With HSE06 hybrid DFT, we obtain for Cu$_2$MgCa$_2$ (Immm, No. 71) a Debye temperature from elastic constants of 265.4 K.

Calculations on Ge3C2 (I-4m2) (at 6 GPa) with GFN1-xTB (tight binding) yield a density of states within about 0.2 eV of the Fermi energy of 0.295 states/eV per atom.

With r2SCAN meta-GGA, we obtain for CaCrCoC₂ (I4̄m2, #119) (spins 120° spiral) (remark: doubtful) a largest local spin magnetic moment μ$_{spin}$ of 1.174 μB and a total energy with respect to the solution started from parallel spins of 13.79 meV per Cr atom.

Calculations on MnNaKH$_6$ (F$\bar{4}$3m, No. 216) with GGA-PBEsol yield an E$_{form}$ of -0.07 eV/atom.

Calculations on AlTiB$_4$ (P6/mmm, No. 191) (-1.5% biaxial strain in the (11-20) plane) with rMS-RPBEl yield a density of states within about 0.4 eV of the Fermi energy of 0.192 states/eV per atom.

With PET-MAD-S 1.6 (machine-learned potential), we obtain for V5PtC2 (Immm) a min. optical phonon freq. at Γ (imag. as negative) of 107.3 cm-1.

Calculations on NbTe (P63/mmc) with GGA-PBEsol yield a calculated band gap of 0.00 eV.

Calculations on calcite-type InBO$_3$ (R$\bar{3}$c, No. 167) with r2SCAN meta-GGA yield a cell volume per atom of 10.5 A^3/atom. Measurements on InBO3 (R-3c) find a volume of 10.36 Å³/atom (296 K, diffraction).

With GGA-PBEsol, we obtain for ordered Mg$_{0.5}$Hg$_{0.25}$Cd$_{0.25}$Se (P3m1, No. 156) an elastic stiffness c13 of 35.49 GPa, an elastic stiffness c33 of 74.90 GPa, an elastic stiffness c44 of 12.13 GPa, a Poisson's ratio (Voigt–Reuss–Hill average) of 0.369, a longitudinal wave speed c$_L$ in a polycrystal of 3.643 km s⁻¹ and a speed of sound (shear waves, polycrystal) of 1.658 km s⁻¹.

Calculations on Ni$_2$RhFe$_5$ (I4/mmm, No. 139) with MACE-MPA-0 (machine-learned potential) yield a min. optical phonon freq. at Γ (imag. as negative) of 93.25 cm-1.

With HSE06 hybrid DFT, we obtain for CdCu$_4$Ti (F$\bar{4}$3m, No. 216) (on the lattice of ZrCu4Cd) a Poisson's ratio (Voigt–Reuss–Hill average) of 0.299, a longitudinal wave speed c$_L$ in a polycrystal of 4.433 km s⁻¹, a speed of sound (shear waves, polycrystal) of 2.373 km s⁻¹ and a Debye temperature from elastic constants of 322.7 K.

Calculations on CaSe$_2$ (Pna2$_1$, No. 33) with GGA-PBEsol yield an E$_{form}$ of -1.29 eV/atom.

With HSE06 hybrid DFT, we obtain for ordered AuAl$_{0.5}$Ga$_{0.5}$S$_{0.5}$Se$_{1.5}$ (P1, No. 1) a calculated band gap of 2.24 eV.

Calculations on Ni$_2$Nb (P6$_3$/mmc, No. 194) with r2SCAN meta-GGA yield a density of states within about 0.4 eV of the Fermi energy of 1.300 states/eV per atom.

With HSE06 hybrid DFT, we obtain for In$_2$LaNaI$_6$ (R3, No. 146) a cell volume per atom of 46.4 A^3/atom.

Calculations on M'-TaLuO$_4$ (-1% biaxial strain in the (100) plane) with HSEsol yield a calculated lowest direct bandgap of 5.881 eV.

With PET-MAD-S 1.6 (machine-learned potential), we obtain for ZnRh$_4$Zr$_2$Sc (R$\bar{3}$m, No. 166) (+3% biaxial strain in the (11-20) plane) a cell volume per atom of 16.6 A^3/atom.

Calculations on Sc$_2$AsPO$_6$ (R3m, No. 160) with r2SCAN meta-GGA yield a cell volume per atom of 14.5 A^3/atom.

With r2SCAN+D3(BJ), we obtain for C$_5$H$_4$F$_2$OS$_2$ (C2/c, No. 15) a cell volume per atom of 12.8 A^3/atom.

With GGA-PBEsol, we obtain for Y$_2$La$_4$Ge$_3$Se$_3$ (C2/m, No. 12) an E$_{form}$ of -1.43 eV/atom.

Calculations on PbCo$_2$La$_2$Ge$_3$Si$_2$ (Iba2, No. 45) with HSE06 hybrid DFT yield a density of states within about 0.4 eV of the Fermi energy of 0.276 states/eV per atom.

With revPBE0, we obtain for ErSb$_2$O$_4$Cl (P4/mmm, No. 123) a largest local spin magnetic moment μ$_{spin}$ of 2.967 μB.

With PET-MAD-S 1.6 (machine-learned potential), we obtain for Sc5Zn4Al (P4/mmm) a min. optical phonon freq. at Γ (imag. as negative) of 69.47 cm-1.

With r2SCAN+rVV10, we obtain for InBNP (C2/m) a cell volume per atom of 15.4 A^3/atom.